* HgCd₃Te₄ (P3m1, no. 156): TASK calculated smallest direct gap 1.004 eV [experiment: Cd0.75Hg0.25Te (alloy, F-43m): optical gap 1.03 eV (film, electrodeposited, annealed at 300 C, optical absorption)]
* GaBiCu₂O₄ (P3̄m1, no. 164): r2SCAN mass per unit volume 7.086 g/cm3, avg. NN distance rNN 1.926 Å, a 3.264 Å, lattice constant c 11.93 Å, avg. NN distance at the Cu site (2 neighbors) 1.831 Å
* MoWS₄ (P6̄m2, no. 187), +1% [0001] uniaxial strain: LDA (VWN) calculated smallest direct gap 1.497 eV [experiment: unstrained Mo0.5W0.5S2 (alloy, 2H, P63/mmc): smallest direct gap 1.94 eV (80 K, reflectance spectroscopy)]
* SnO2 (C2/c): HSE06 calculated smallest direct gap 2.599 eV [experiment: SnO2 (P42/mnm): band gap 3.5 eV (approximate)]
* TaMoS4 (P-3m1), +1.6% biaxial strain in the (10-10) plane: rVV10 electronic density of states near the Fermi level (within about 0.4 eV) 0.319 states/eV per atom
* ReMoS₄ (P3̄m1, no. 164), at 2 GPa: LDA electronic density of states near the Fermi level (within about 0.4 eV) 0.423 states/eV per atom
* Sn₂Pb₂Se₃S (I4/mmm, no. 139), at 1 GPa: LDA V/N 25.5 Å3/atom
* Zn₂Cd₃MgO₆ (Cm, no. 8), under biaxial strain of +1.6% in the (001) plane: PBEsol0 calculated VBM–CBM gap 2.35 eV